Calculated properties

When wolframite indium orthotantalate (P2/c) is calculated with G0W0 with the Bethe-Salpeter equation (from r2SCAN) (remark: estimated for the indirect exciton, with the direct one at 5.30 eV), the theoretical optical energy gap from BSE on top of G0W0 is 5.08 eV.
When orthorhombic Al4SiC4 (Pnma) is calculated with G0W0 with the Wannier-Mott model (from r2SCAN) (remark: with the binding by the Wannier-Mott model), the theoretical optical energy gap from BSE on top of G0W0 is 2.26 eV and the lowest G₀W₀-BSE excitation energy at Q = 0 is 2.29 eV. Experiment gives Al4SiC4 (hexagonal wurtzite-type Al4SiC4, P63mc) a band gap of 2.5 eV (phase modulated spectroscopic ellipsometry).